Simulation summary

Task: estimate the r2SCAN meta-GGA result for the zinc telluride ZnTe.
Answer: average volume per atom 28.6 Å³/atom
Experimentally, it has a volume of 28.22 Å³/atom (diffraction).